Calculated properties

orthorhombic LuMgNO (#51) by DFT-HSE06 => calculated band gap 2.48 eV
monoclinic PtCoSe4 (#10), ε_[010] = -1.5%, uniaxial by DFT-HSE06 => calculated band gap 0.00 eV
InSb (I4/m), on the lattice of InBi by HISS => calculated band gap 0.00 eV [observed: unstrained InSb (cubic, F-43m): band gap 0.18 eV (300 K)]
trigonal RuW2Ta3 (#156) by DFT-HSE06 => calculated band gap 0.00 eV
cubic BeTe (#216) by DFT-HSE06 => calculated band gap 2.67 eV [observed: band gap 2.8 eV (zinc blende, 300 K, indirect, optical reflection)]
tetragonal TlLi2PO4 (#121), -1.5% strain along the [100] axis, no transverse cell relaxation by DFT-HSE06 => calculated band gap 4.46 eV
trigonal Cu2Ag2Sr3P4 (#164) by rMS-RPBEl => calculated band gap 0.00 eV
tetragonal YSeF (#129) by DFT-HSE06 => calculated band gap 1.87 eV
hexagonal Cu2Ge (#189) by DFT-HSE06 => calculated band gap 0.00 eV
GaS (R-3m), -1% uniaxial strain along [11-20] by r2SCAN+rVV10 => calculated band gap 1.92 eV [observed: GaS (3-layer polytype, R-3m): band gap 2.55 eV (film, room-temperature photoluminescence)]
orthorhombic Si2CN4 (#41) by GLLB-SC => calculated band gap 7.21 eV
rhombohedral YCsSeTe (#160), using the CsAcSeTe cell parameters by DFT (LDA) => calculated band gap 1.72 eV
orthorhombic GaMnGe (#69) by DFT-HSE06 => calculated band gap 0.00 eV
Fe3Pb (P63/mmc) by DFT (LDA) => calculated band gap 0.00 eV
tetragonal Ni2B (#140), biaxially strained by +2% in the (001) plane, cell otherwise fixed by DFT-HSE06 => calculated band gap 0.00 eV [observed: unstrained Ni2B (I4/mcm): band gap 0 eV (metallic, no gap)]
trigonal Al2NbHf3 (#164) by SCAN => calculated band gap 0.00 eV
orthorhombic perovskite InBiO3 (#33) by DFT (LDA) => calculated band gap 2.79 eV
tetragonal AuRaSeF (#129) by DFT-PBEsol => calculated band gap 0.21 eV
LiSnN (P63mc) by DFT-HSE06 => calculated band gap 1.42 eV
hexagonal CuNi6Ta (#187) by HISS => calculated band gap 0.00 eV
orthorhombic Ag2CaGeS4 (#23), ε_[100] = +0.75%, uniaxial by DFT-HSE06 => calculated band gap 1.26 eV
NaInS2 (P3m1) by DFT-HSE06 => calculated band gap 2.81 eV [observed: NaInS2 (R-3m): band gap 2.3 eV]
rhombohedral AlMgPSe (#160) by DFT-HSE06 => calculated band gap 3.01 eV
Zr4FeNi (I422) by HISS => calculated band gap 0.00 eV